Within r2SCAN+rVV10+SOC, Ti2MoRu (No. 225) is found to have a volume of 14.9 Å³/atom.
Within r2SCAN meta-GGA, rocksalt strontium oxide (No. 225) is found to have a volume of 17.2 Å³/atom. Measurements on it find a volume of 17.01 Å³/atom (diffraction).